Relaxed structures from a DFT study of Pd on Ta's site in Ta3N5 (Cmcm)

They can include metastable forms and reference structures, such as a clean host or a free molecule. Learned potentials proposed many of the starting structures, and made any amorphous part.

A periodic cell (N50PdTa29, charge -1), relaxed in r2SCAN with forces of up to 0.17 eV/Å left:
80
Lattice="0 -10.2616 0 0 0 10.2984 -9.6807 -5.1308 0" pbc="T T T"
Ta -7.744 -11.625 0.607
Ta -3.866 -11.634 0.613
Ta -9.678 -6.5 0.641
Ta -5.809 -6.503 0.616
Ta -1.929 -6.495 0.606
N -0.001 -7.093 0.74
N -5.808 -12.233 0.755
N -7.745 -7.097 0.762
N -3.873 -7.101 0.753
N -1.939 -1.966 0.762
N -7.758 -9.781 1.223
N -3.873 -9.781 1.22
N -5.812 -4.649 1.222
N -1.924 -4.648 1.223
N -0.005 -9.774 1.258
N -7.75 -12.669 2.576
Ta -7.77 -8.252 2.576
Ta -3.885 -8.241 2.563
Ta -0.016 -8.235 2.587
N -5.817 -7.576 2.565
N -1.942 -7.539 2.573
Ta -5.824 -3.108 2.571
Ta -1.937 -3.118 2.576
N -3.873 -2.445 2.57
N -0.005 -2.443 2.564
N -7.765 -9.79 3.929
N -3.873 -9.791 3.91
N -0.008 -9.738 3.918
N -5.808 -4.656 3.915
N -1.921 -4.659 3.927
N -5.795 -12.237 4.378
N -7.752 -7.095 4.376
N -3.89 -7.11 4.376
N -0.004 -7.105 4.44
N -1.926 -1.969 4.382
Ta -7.727 -11.658 4.548
Ta -3.853 -11.645 4.524
Ta -5.82 -6.506 4.527
Ta -1.955 -6.521 4.552
Ta -9.674 -6.449 4.593
Ta -3.88 -8.918 5.748
Ta -7.747 -8.901 5.761
Pd -0.007 -8.793 5.761
Ta -5.805 -3.784 5.766
Ta -1.926 -3.766 5.761
N -7.7 -13.43 5.9
N -9.672 -8.293 5.907
N -5.816 -8.294 5.908
N -1.983 -8.293 5.913
N -3.855 -3.164 5.903
N -3.872 -10.76 6.368
N -7.703 -10.748 6.382
N -9.67 -5.618 6.383
N -5.794 -5.627 6.369
N -1.971 -5.615 6.382
N -5.787 -12.975 7.721
N -9.673 -12.938 7.727
Ta -7.728 -12.301 7.694
Ta -3.849 -12.29 7.717
N -7.741 -7.84 7.733
N -3.884 -7.847 7.727
Ta -5.802 -7.16 7.722
Ta -1.925 -7.173 7.697
Ta -9.668 -7.095 7.708
N -1.922 -2.695 7.724
N -7.744 -10.747 9.065
N -3.866 -10.749 9.068
N -9.675 -5.603 9.099
N -5.806 -5.618 9.068
N -1.934 -5.615 9.064
N -7.738 -13.427 9.534
N -9.68 -8.279 9.545
N -5.81 -8.298 9.546
N -1.934 -8.295 9.533
N -3.864 -3.167 9.538
Ta -7.757 -8.894 9.664
Ta -3.877 -8.893 9.668
Ta 0.001 -8.885 9.682
Ta -5.808 -3.763 9.674
Ta -1.927 -3.766 9.669

A periodic cell (N50PdTa29, charge -2, atomic moments summing to 0.9 μB), relaxed in r2SCAN with forces of up to 0.10 eV/Å left:
80
Lattice="0 -10.2616 0 0 0 10.2984 -9.6807 -5.1308 0" pbc="T T T"
Ta -7.736 -11.632 0.603
Ta -3.857 -11.633 0.619
Ta -9.674 -6.491 0.613
Ta -5.811 -6.505 0.621
Ta -1.93 -6.502 0.605
N -9.679 -12.22 0.728
N -5.799 -12.231 0.757
N -7.748 -7.094 0.763
N -3.878 -7.101 0.756
N -1.93 -1.964 0.764
N -9.68 -14.899 1.205
N -7.754 -9.788 1.224
N -3.88 -9.782 1.226
N -5.799 -4.651 1.224
N -1.928 -4.656 1.223
N -0.001 -2.474 2.548
N -7.738 -12.68 2.572
Ta -7.774 -8.263 2.573
Ta -3.889 -8.241 2.566
Ta -0.01 -8.243 2.57
N -5.818 -7.577 2.562
N -1.942 -7.55 2.57
Ta -5.811 -3.109 2.57
Ta -1.927 -3.13 2.573
N -3.861 -2.442 2.565
N -0.007 -9.818 3.775
N -7.759 -9.801 3.93
N -3.872 -9.782 3.915
N -1.921 -4.671 3.928
N -5.806 -4.649 3.916
N -5.782 -12.225 4.363
N -7.753 -7.096 4.369
N -3.898 -7.093 4.36
N 0 -7.128 4.408
N -1.924 -1.972 4.374
Ta -3.845 -11.633 4.527
Ta -5.828 -6.498 4.531
Ta -7.728 -11.681 4.559
Ta -1.95 -6.549 4.564
Ta -9.674 -6.446 4.568
Pd -0.003 -8.888 5.658
Ta -1.921 -3.779 5.747
Ta -7.755 -8.912 5.752
Ta -3.89 -8.892 5.761
Ta -5.791 -3.761 5.768
N -7.645 -13.378 5.918
N -9.675 -8.335 5.91
N -5.828 -8.279 5.904
N -2.037 -8.242 5.923
N -3.846 -3.152 5.904
N -3.864 -10.751 6.37
N -7.71 -10.744 6.389
N -9.673 -5.658 6.364
N -5.805 -5.619 6.371
N -1.961 -5.612 6.389
N -5.77 -12.974 7.743
Ta -7.74 -12.311 7.69
Ta -3.847 -12.282 7.716
N -7.745 -7.848 7.736
Ta -5.813 -7.153 7.72
Ta -1.918 -7.18 7.695
Ta -9.673 -7.111 7.696
N -1.926 -2.705 7.731
N -9.677 -12.867 7.809
N -3.907 -7.848 7.75
N -7.718 -10.746 9.069
N -3.868 -10.747 9.071
N -9.675 -5.607 9.069
N -5.806 -5.616 9.071
N -1.958 -5.616 9.069
N -7.724 -13.432 9.54
N -1.951 -8.304 9.539
N 0.001 -3.157 9.546
Ta -0.002 -8.872 9.64
N -5.821 -8.291 9.556
N -3.856 -3.16 9.551
Ta -7.758 -8.898 9.662
Ta -3.888 -8.891 9.668
Ta -5.8 -3.76 9.67
Ta -1.929 -3.769 9.664

A periodic cell (N50PdTa29, charge -5), relaxed in r2SCAN with forces of up to 0.12 eV/Å left:
80
Lattice="0 -10.2616 0 0 0 10.2984 -9.6807 -5.1308 0" pbc="T T T"
Ta -7.744 -11.647 0.596
Ta -3.851 -11.633 0.616
Ta -5.817 -6.505 0.621
Ta -1.92 -6.515 0.589
Ta -9.678 -6.435 0.618
N -9.679 -12.193 0.708
N -5.787 -12.233 0.761
N -7.753 -7.087 0.762
N -3.888 -7.103 0.754
N -1.927 -1.958 0.759
N -0.009 -9.721 1.118
N -7.757 -9.796 1.237
N -3.912 -9.778 1.222
N -1.934 -4.667 1.235
N -5.777 -4.649 1.22
N -7.717 -12.716 2.552
Ta -7.788 -8.255 2.576
Ta -0.014 -8.275 2.619
Ta -3.905 -8.232 2.56
N -1.966 -7.595 2.555
N -5.83 -7.548 2.553
Ta -5.796 -3.098 2.566
Ta -1.92 -3.129 2.576
N -0.004 -2.513 2.557
N -3.85 -2.408 2.552
N -0.004 -9.809 3.739
N -7.671 -9.773 3.917
N -3.884 -9.768 3.908
N -5.782 -4.636 3.906
N -2.007 -4.646 3.914
N 0 -6.897 4.211
N -5.768 -12.217 4.339
N -3.914 -7.077 4.339
N -7.761 -7.071 4.365
N -1.923 -1.951 4.373
Ta -7.776 -11.69 4.536
Ta -3.845 -11.614 4.538
Ta -1.907 -6.561 4.539
Ta -5.834 -6.477 4.538
Ta -0.002 -1.221 4.561
Ta -7.748 -8.899 5.717
Ta -3.862 -8.842 5.74
Ta -1.927 -3.772 5.717
Ta -5.82 -3.71 5.749
N -7.664 -13.313 5.859
N -9.679 -8.422 5.912
N -5.816 -8.256 5.893
N -2.016 -8.188 5.865
N -3.856 -3.125 5.896
N -7.696 -10.72 6.368
N -3.844 -10.722 6.369
N -5.845 -5.592 6.369
N -1.967 -5.597 6.367
N -0.011 -0.637 6.394
Pd -9.648 -14.053 6.902
Ta -7.728 -12.275 7.646
Ta -1.928 -7.167 7.637
N -5.747 -12.984 7.734
Ta -3.839 -12.273 7.714
N -7.729 -7.875 7.734
N -3.93 -7.851 7.747
Ta -9.674 -7.206 7.691
Ta -5.826 -7.144 7.718
N -1.945 -2.741 7.735
N -9.671 -12.364 8.081
N -7.569 -10.737 9.087
N -3.861 -10.733 9.061
N -9.644 -5.722 9.089
N -5.803 -5.605 9.063
N -2.098 -5.611 9.086
Ta -9.676 -13.993 9.523
N -7.704 -13.43 9.545
N -1.963 -8.315 9.531
N -5.819 -8.265 9.559
N -0.001 -3.267 9.556
N -3.862 -3.126 9.561
Ta -7.748 -8.914 9.681
Ta -3.881 -8.876 9.664
Ta -5.801 -3.751 9.669
Ta -1.938 -3.787 9.675

A periodic cell (N50PdTa29, charge -4, atomic moments summing to 0.9 μB), relaxed in r2SCAN with forces of up to 0.12 eV/Å left:
80
Lattice="0 -10.2616 0 0 0 10.2984 -9.6807 -5.1308 0" pbc="T T T"
Ta -7.744 -11.64 0.604
Ta -3.86 -11.632 0.62
Ta -9.676 -6.455 0.592
Ta -5.809 -6.503 0.625
Ta -1.922 -6.505 0.598
N 0 -7.061 0.708
N -5.795 -12.232 0.76
N -7.749 -7.082 0.759
N -3.881 -7.101 0.756
N -1.93 -1.952 0.757
N -0.002 -9.727 1.104
N -7.764 -9.79 1.234
N -3.902 -9.776 1.224
N -1.924 -4.658 1.234
N -5.785 -4.647 1.224
N -0.004 -2.492 2.539
N -7.721 -12.706 2.553
Ta -7.779 -8.256 2.576
Ta -0.013 -8.263 2.616
Ta -3.894 -8.237 2.568
N -5.82 -7.551 2.556
N -1.962 -7.585 2.558
Ta -5.807 -3.103 2.575
Ta -1.925 -3.126 2.576
N -3.861 -2.411 2.557
N 0.001 -9.817 3.714
N -7.69 -9.781 3.915
N -3.884 -9.773 3.917
N -1.987 -4.651 3.913
N -5.785 -4.641 3.917
N 0 -6.919 4.225
N -5.787 -12.232 4.363
N -7.75 -7.081 4.359
N -3.894 -7.095 4.363
N -1.931 -1.957 4.368
Ta -3.856 -11.62 4.534
Ta -5.821 -6.485 4.536
Ta 0 -1.236 4.502
Ta -7.782 -11.689 4.553
Ta -1.899 -6.557 4.552
Ta -7.742 -8.892 5.713
Ta -1.934 -3.761 5.713
Ta -3.851 -8.857 5.76
Ta -5.83 -3.724 5.77
N -7.703 -13.337 5.914
N -9.677 -8.415 5.917
N -5.804 -8.266 5.895
N -1.975 -8.208 5.921
N -3.868 -3.134 5.899
N -9.675 -5.79 6.342
N -7.677 -10.714 6.368
N -3.839 -10.729 6.373
N -5.841 -5.599 6.372
N -1.994 -5.585 6.367
Pd -9.671 -14.125 6.824
N -5.75 -12.978 7.738
Ta -3.841 -12.275 7.717
Ta -7.72 -12.246 7.667
N -7.727 -7.872 7.733
N -3.926 -7.843 7.747
Ta -9.669 -7.21 7.676
Ta -5.82 -7.146 7.721
Ta -1.939 -7.125 7.659
N -1.945 -2.737 7.732
N -9.674 -12.403 8.021
N -9.666 -5.668 9.048
N -7.583 -10.725 9.088
N -3.865 -10.733 9.066
N -5.803 -5.605 9.067
N -2.086 -5.595 9.09
N -7.713 -13.426 9.527
N -1.958 -8.306 9.517
Ta 0 -8.861 9.561
N -5.815 -8.267 9.562
N 0.001 -3.217 9.557
N -3.865 -3.129 9.564
Ta -7.744 -8.899 9.683
Ta -3.88 -8.879 9.67
Ta -5.803 -3.752 9.673
Ta -1.942 -3.767 9.678

A periodic cell (N50PdTa29, charge -3), relaxed in r2SCAN with forces of up to 0.14 eV/Å left:
80
Lattice="0 -10.2616 0 0 0 10.2984 -9.6807 -5.1308 0" pbc="T T T"
Ta -9.632 -6.561 0.547
Ta -3.842 -11.635 0.609
Ta -5.801 -6.51 0.594
N -5.773 -12.255 0.684
Ta -7.748 -11.713 0.68
N -7.704 -7.178 0.723
N -0.025 -7.172 0.733
N -3.889 -7.136 0.694
Ta -1.922 -6.544 0.656
N -1.913 -1.962 0.741
N -9.28 -15.036 1.096
N -7.742 -9.82 1.208
N -3.856 -9.784 1.217
N -5.803 -4.658 1.204
N -1.934 -4.651 1.206
Pd -0.436 -8.563 2.255
N -9.671 -7.617 2.532
N -3.854 -2.412 2.545
N -7.585 -12.512 2.57
Ta -7.748 -8.264 2.559
Ta -3.886 -8.215 2.585
N -5.798 -7.554 2.558
N -2.09 -7.293 2.608
Ta -5.797 -3.081 2.565
Ta -1.93 -3.125 2.565
N -7.726 -9.783 3.904
N -3.86 -9.776 3.908
N -0.239 -9.784 3.892
N -5.8 -4.647 3.904
N -1.942 -4.643 3.92
N -7.744 -7.088 4.337
N -5.757 -12.256 4.422
Ta -7.776 -11.686 4.436
N -3.907 -7.127 4.441
N -1.933 -1.976 4.362
Ta -3.857 -11.628 4.536
Ta -5.815 -6.492 4.521
Ta -1.887 -6.525 4.511
Ta -0.014 -1.341 4.488
N -9.675 -12.131 4.566
Ta -7.743 -8.938 5.743
Ta -0.013 -8.866 5.654
Ta -5.798 -3.755 5.747
Ta -3.88 -8.878 5.751
Ta -1.928 -3.795 5.759
N -7.726 -13.437 5.868
N -9.672 -8.319 5.874
N -5.818 -8.308 5.905
N -1.946 -8.291 5.911
N -3.848 -3.173 5.908
N -9.591 -5.614 6.314
N -7.683 -10.747 6.375
N -3.859 -10.748 6.364
N -5.81 -5.62 6.362
N -1.983 -5.604 6.403
N -9.664 -12.96 7.699
N -5.788 -12.976 7.702
Ta -7.736 -12.287 7.689
N -7.737 -7.838 7.702
N -3.868 -7.843 7.712
Ta -9.651 -7.156 7.665
Ta -5.806 -7.172 7.704
Ta -1.903 -7.167 7.723
N -1.916 -2.694 7.703
Ta -3.836 -2.034 7.71
N -0.06 -0.52 8.994
N -7.756 -10.791 9.06
N -3.848 -10.761 9.055
N -5.803 -5.633 9.053
N -1.917 -5.633 9.06
N -7.719 -13.44 9.505
N -9.66 -8.337 9.495
N -5.805 -8.342 9.491
N -1.922 -8.326 9.517
N -3.844 -3.191 9.508
Ta -9.643 -14.074 9.682
Ta -7.734 -8.963 9.667
Ta -3.866 -8.904 9.663
Ta -5.798 -3.767 9.66
Ta -1.921 -3.803 9.664

A periodic cell (N50PdTa29, charge -4, atomic moments summing to 0.9 μB), relaxed in r2SCAN with forces of up to 0.18 eV/Å left:
80
Lattice="0 -10.2616 0 0 0 10.2984 -9.6807 -5.1308 0" pbc="T T T"
Ta -3.86 -11.603 0.619
Ta -9.649 -6.529 0.554
Ta -5.809 -6.483 0.608
N -5.78 -12.237 0.707
Ta -7.776 -11.666 0.699
N -7.719 -7.145 0.738
N -3.91 -7.113 0.696
N -0.016 -7.03 0.652
Ta -1.909 -6.513 0.676
N -1.934 -1.929 0.756
N -9.324 -15.023 1.122
N -7.751 -9.775 1.23
N -3.884 -9.753 1.232
N -5.819 -4.632 1.224
N -1.943 -4.611 1.225
Pd -0.582 -8.544 2.259
Ta -5.816 -13.305 2.58
N -7.607 -12.477 2.583
Ta -7.77 -8.225 2.579
Ta -3.903 -8.169 2.595
N -5.817 -7.516 2.578
N -2.157 -7.191 2.622
Ta -1.942 -3.086 2.579
N -3.868 -2.378 2.567
N -0.005 -2.439 2.561
N -0.209 -9.768 3.938
N -7.748 -9.749 3.921
N -3.873 -9.742 3.924
N -5.817 -4.618 3.92
N -1.96 -4.602 3.937
N -5.771 -12.228 4.435
Ta -7.804 -11.657 4.447
N -7.756 -7.06 4.368
N -1.949 -1.941 4.391
N -3.932 -7.101 4.474
Ta -5.829 -6.461 4.544
Ta -1.904 -6.489 4.528
Ta -0.022 -1.315 4.529
Ta -3.872 -11.593 4.55
N -0.014 -6.937 4.591
Ta -0.024 -8.867 5.659
Ta -7.758 -8.914 5.763
Ta -3.892 -8.845 5.771
Ta -1.948 -3.765 5.775
Ta -5.817 -3.721 5.762
N -7.744 -13.404 5.879
N -5.835 -8.282 5.926
N -1.955 -8.266 5.926
N -0.008 -3.169 5.899
N -3.868 -3.141 5.924
N -7.688 -10.719 6.392
N -3.883 -10.718 6.382
N -9.603 -5.587 6.375
N -5.826 -5.587 6.381
N -2.018 -5.572 6.421
N -5.805 -12.959 7.717
N -9.679 -12.89 7.725
Ta -7.757 -12.259 7.712
Ta -3.859 -12.267 7.726
N -7.75 -7.804 7.719
N -3.886 -7.822 7.725
Ta -9.672 -7.126 7.693
Ta -5.819 -7.141 7.723
Ta -1.908 -7.136 7.742
N -1.94 -2.662 7.721
N -0.088 -0.486 9.009
N -7.705 -10.752 9.069
N -3.874 -10.731 9.069
N -5.812 -5.601 9.068
N -1.985 -5.595 9.069
N -7.737 -13.419 9.526
N -9.677 -8.326 9.512
N -5.821 -8.303 9.506
N -1.942 -8.299 9.532
N -3.865 -3.158 9.524
Ta -7.747 -8.931 9.681
Ta -3.881 -8.87 9.68
Ta -1.946 -3.775 9.681
Ta -5.82 -3.736 9.686
Ta -9.665 -14.046 9.755

A periodic cell (N50PdTa29, charge -4, atomic moments summing to 0.9 μB), relaxed in r2SCAN with forces of up to 0.12 eV/Å left:
80
Lattice="0 -10.2616 0 0 0 10.2984 -9.6807 -5.1308 0" pbc="T T T"
Ta -3.85 -11.639 0.605
Ta -9.677 -6.546 0.566
Ta -5.807 -6.503 0.619
N -5.754 -12.266 0.696
N -9.666 -12.181 0.664
Ta -7.767 -11.681 0.678
N -7.733 -7.122 0.749
N -3.904 -7.139 0.697
Ta -1.893 -6.568 0.703
N -1.933 -2.01 0.749
N -0.067 -9.882 1.143
N -7.746 -9.783 1.228
N -3.862 -9.792 1.232
N -5.809 -4.652 1.234
N -1.935 -4.669 1.234
Pd -9.365 -13.611 2.51
N -7.504 -12.382 2.593
Ta -7.76 -8.251 2.582
Ta -3.89 -8.212 2.582
N -9.673 -7.607 2.568
N -5.816 -7.531 2.576
N -2.115 -7.358 2.584
Ta -5.763 -3.066 2.586
Ta -1.92 -3.128 2.578
N -3.845 -2.415 2.575
N -7.731 -9.778 3.93
N -3.863 -9.786 3.927
N -1.945 -4.656 3.929
N -5.808 -4.648 3.926
N -9.581 -14.967 3.98
N -7.731 -7.123 4.402
N -1.925 -1.981 4.387
N -5.745 -12.265 4.464
N -9.673 -12.126 4.543
Ta -7.774 -11.672 4.496
N -3.913 -7.137 4.457
Ta -1.893 -6.557 4.461
Ta -5.81 -6.498 4.548
Ta -3.846 -11.63 4.558
Ta -9.665 -6.513 4.568
Ta -9.673 -14.053 5.707
Ta -7.732 -8.94 5.769
Ta -3.868 -8.89 5.769
Ta -5.799 -3.757 5.764
Ta -1.93 -3.82 5.772
N -7.728 -13.44 5.912
N -9.669 -8.36 5.918
N -5.806 -8.316 5.935
N -1.932 -8.312 5.899
N -3.848 -3.189 5.934
N -7.66 -10.754 6.404
N -3.849 -10.757 6.389
N -5.798 -5.625 6.385
N -1.988 -5.631 6.396
N -0.04 -0.507 6.408
N -5.793 -12.987 7.729
N -9.669 -12.914 7.723
Ta -7.734 -12.291 7.733
N -3.865 -7.865 7.728
N -7.73 -7.835 7.726
Ta -9.662 -7.187 7.721
Ta -5.797 -7.173 7.73
Ta -1.895 -7.159 7.725
N -1.927 -2.716 7.727
Ta -3.837 -2.05 7.73
N -9.647 -5.654 9.014
N -7.67 -10.763 9.066
N -3.85 -10.763 9.068
N -5.801 -5.63 9.072
N -1.967 -5.646 9.071
N -7.737 -13.452 9.549
N -9.673 -8.37 9.518
N -5.808 -8.324 9.524
N -1.931 -8.321 9.542
N -3.852 -3.202 9.519
Ta -7.735 -8.944 9.688
Ta -3.868 -8.896 9.687
Ta -0.006 -8.949 9.735
Ta -5.807 -3.766 9.692
Ta -1.937 -3.83 9.686

A periodic cell (N50PdTa29, charge -5), relaxed in r2SCAN with forces of up to 0.15 eV/Å left:
80
Lattice="0 -10.2616 0 0 0 10.2984 -9.6807 -5.1308 0" pbc="T T T"
N -0.006 -6.955 0.54
Ta -7.804 -11.654 0.608
Ta -3.865 -11.627 0.613
Ta -9.67 -6.47 0.6
Ta -5.812 -6.486 0.621
N -5.768 -12.265 0.694
N -3.915 -7.132 0.716
Ta -1.884 -6.556 0.725
N -7.745 -7.078 0.75
N -1.94 -1.95 0.781
N -9.541 -14.928 1.168
N -3.89 -9.782 1.238
N -7.764 -9.742 1.206
N -5.812 -4.637 1.232
N -1.937 -4.643 1.239
N -7.532 -12.185 2.531
Ta -5.834 -13.299 2.577
Ta -7.775 -8.251 2.576
Ta -3.89 -8.208 2.586
N -5.825 -7.535 2.578
N -2.083 -7.376 2.584
Ta -1.942 -3.112 2.581
N -0.008 -2.461 2.577
N -3.877 -2.425 2.578
Pd -8.586 -13.915 2.865
N -0.245 -9.882 3.948
N -7.776 -9.757 3.93
N -3.882 -9.796 3.925
N -5.76 -4.652 3.939
N -1.963 -4.648 3.931
N -7.755 -7.075 4.391
Ta -1.918 -6.543 4.449
N -1.961 -2 4.406
N -5.784 -12.281 4.452
Ta -7.828 -11.712 4.481
N -3.928 -7.155 4.452
Ta -5.823 -6.496 4.544
Ta -3.884 -11.646 4.552
Ta -0.024 -1.401 4.58
N -0.046 -6.895 4.683
Ta -0.014 -8.898 5.59
Ta -7.747 -8.944 5.756
Ta -3.876 -8.891 5.77
Ta -5.805 -3.766 5.778
Ta -1.955 -3.818 5.783
N -5.827 -8.312 5.937
N -1.95 -8.325 5.921
N -3.866 -3.181 5.939
N -0.009 -3.21 5.927
N -7.739 -13.45 5.957
N -3.883 -10.76 6.385
N -7.646 -10.744 6.393
N -9.635 -5.608 6.403
N -5.815 -5.625 6.391
N -2.067 -5.622 6.405
N -5.788 -12.979 7.734
Ta -7.754 -12.28 7.708
Ta -3.852 -12.293 7.736
N -3.886 -7.877 7.732
N -7.752 -7.788 7.728
N -0.008 -7.723 7.746
Ta -5.815 -7.168 7.731
Ta -9.679 -7.132 7.726
Ta -1.911 -7.144 7.735
N -1.938 -2.695 7.725
N -7.656 -10.712 9.028
N -0.093 -0.478 9.043
N -3.865 -10.747 9.075
N -5.793 -5.614 9.072
N -2.017 -5.615 9.07
N -7.732 -13.42 9.528
N -5.823 -8.297 9.53
N -3.851 -3.179 9.535
N -0.007 -3.19 9.534
N -1.954 -8.302 9.567
Ta -7.756 -8.911 9.681
Ta -3.885 -8.875 9.689
Ta -1.937 -3.811 9.691
Ta -5.802 -3.747 9.687
Ta -0.006 -8.884 9.77

A periodic cell (N50PdTa29, charge +3), relaxed in r2SCAN with forces of up to 0.19 eV/Å left:
80
Lattice="0 -10.2616 0 0 0 10.2984 -9.6807 -5.1308 0" pbc="T T T"
N -0.005 -7.221 0.537
Ta -9.676 -6.837 0.505
Ta -7.711 -11.666 0.648
Ta -3.876 -11.627 0.63
Ta -5.797 -6.495 0.626
N -5.793 -12.254 0.712
N -3.889 -7.132 0.71
Ta -1.965 -6.532 0.655
N -7.728 -7.072 0.809
N -1.949 -1.94 0.804
N -7.73 -9.793 1.204
N -3.889 -9.777 1.233
N -1.953 -4.657 1.203
N -5.805 -4.645 1.231
N -9.64 -15.084 2
N -7.663 -12.524 2.571
Ta -7.716 -8.281 2.572
Ta -3.891 -8.241 2.573
N -5.787 -7.576 2.574
N -2.028 -7.365 2.571
Pd -0.007 -7.338 2.566
Ta -5.81 -3.105 2.572
Ta -1.979 -3.148 2.573
N -0.003 -2.547 2.575
N -3.896 -2.443 2.573
N -9.639 -15.167 3.116
N -7.726 -9.797 3.944
N -3.876 -9.777 3.914
N -1.95 -4.661 3.947
N -5.808 -4.644 3.918
N -7.727 -7.078 4.341
N -1.952 -1.947 4.347
N -5.793 -12.256 4.432
N -3.89 -7.134 4.434
Ta -7.714 -11.67 4.503
Ta -3.875 -11.625 4.52
Ta -5.799 -6.494 4.525
Ta -1.964 -6.536 4.494
N -0.004 -7.235 4.6
Ta -9.678 -6.836 4.634
Ta -7.69 -8.95 5.779
Ta -3.905 -8.899 5.754
Ta -5.779 -3.769 5.756
Ta -1.996 -3.817 5.783
N -9.677 -8.3 5.877
N -5.836 -8.298 5.928
N -3.845 -3.171 5.924
N -7.706 -13.46 5.966
Ta -0.006 -8.716 6.003
N -1.975 -8.329 5.965
N 0.001 -0.433 6.194
N -7.681 -10.755 6.385
N -3.867 -10.749 6.362
N -5.804 -5.618 6.365
N -2.017 -5.623 6.384
N -5.718 -12.924 7.724
Ta -7.553 -12.249 7.725
Ta -3.793 -12.228 7.724
N -7.826 -7.774 7.725
N -3.954 -7.81 7.724
N -0.002 -7.735 7.724
Ta -5.864 -7.107 7.723
Ta -2.112 -7.114 7.724
Ta -9.668 -6.957 7.723
N -1.848 -2.643 7.725
N -7.671 -10.753 9.058
N -3.853 -10.748 9.084
N -5.807 -5.618 9.081
N -2.019 -5.621 9.057
N 0.001 -0.43 9.247
Ta -0.007 -8.713 9.443
N -7.706 -13.459 9.485
N -5.837 -8.298 9.522
N -1.975 -8.326 9.486
N -3.847 -3.17 9.526
N -9.679 -8.301 9.571
Ta -7.69 -8.949 9.663
Ta -3.907 -8.896 9.69
Ta -5.782 -3.77 9.689
Ta -2.002 -3.818 9.662

A periodic cell (N50PdTa29, charge -4, atomic moments summing to 0.9 μB), relaxed in r2SCAN with forces of up to 0.14 eV/Å left:
80
Lattice="0 -10.2616 0 0 0 10.2984 -9.6807 -5.1308 0" pbc="T T T"
Ta -3.863 -11.633 0.603
Ta -5.815 -6.497 0.619
Ta -0.012 -1.41 0.561
N -5.766 -12.261 0.695
N -9.668 -12.179 0.664
Ta -7.776 -11.664 0.67
N -7.745 -7.104 0.745
N -3.908 -7.13 0.704
Ta -1.899 -6.564 0.711
N -1.949 -2.008 0.751
N -0.127 -9.884 1.139
N -7.762 -9.767 1.224
N -3.873 -9.786 1.23
N -1.938 -4.663 1.235
N -5.815 -4.643 1.234
Pd -9.228 -13.628 2.451
Ta -5.777 -13.318 2.589
N -7.502 -12.323 2.602
Ta -7.768 -8.243 2.578
Ta -3.892 -8.204 2.581
N -5.825 -7.522 2.574
N -2.105 -7.367 2.585
Ta -1.929 -3.12 2.578
N -0.001 -2.463 2.569
N -3.86 -2.415 2.576
N -7.747 -9.76 3.93
N -3.874 -9.78 3.926
N -5.82 -4.638 3.926
N -1.953 -4.647 3.928
N -9.55 -14.944 3.97
N -7.739 -7.107 4.4
N -3.917 -7.128 4.448
N -1.933 -1.967 4.38
N -5.754 -12.258 4.469
Ta -7.786 -11.654 4.507
Ta -5.814 -6.491 4.544
Ta -1.894 -6.549 4.462
Ta -3.857 -11.624 4.559
N -0.001 -6.973 4.569
Ta -9.668 -6.49 4.553
Ta -9.68 -14.04 5.699
Ta -7.739 -8.928 5.77
Ta -3.876 -8.88 5.765
Ta -1.937 -3.81 5.768
Ta -5.807 -3.745 5.763
N -7.735 -13.428 5.917
N -9.676 -8.34 5.911
N -5.814 -8.302 5.93
N -1.941 -8.304 5.896
N -3.854 -3.18 5.934
N -7.66 -10.738 6.411
N -3.855 -10.747 6.388
N -5.799 -5.614 6.383
N -1.996 -5.619 6.397
N -0.056 -0.495 6.398
N -5.799 -12.974 7.729
N -9.678 -12.907 7.722
Ta -7.739 -12.282 7.733
N -3.874 -7.856 7.729
N -7.738 -7.822 7.724
Ta -9.675 -7.176 7.709
Ta -5.799 -7.161 7.727
Ta -1.902 -7.149 7.724
N -1.936 -2.707 7.725
Ta -3.845 -2.041 7.728
N -9.666 -5.645 9.011
N -3.859 -10.754 9.068
N -7.674 -10.75 9.064
N -5.808 -5.621 9.07
N -1.973 -5.64 9.072
N -7.747 -13.45 9.54
N -5.815 -8.31 9.527
N -1.942 -8.31 9.544
N -3.861 -3.194 9.517
N -0.003 -3.228 9.512
Ta -7.744 -8.928 9.681
Ta -3.877 -8.888 9.685
Ta -0.018 -8.941 9.733
Ta -5.817 -3.76 9.693
Ta -1.946 -3.826 9.687
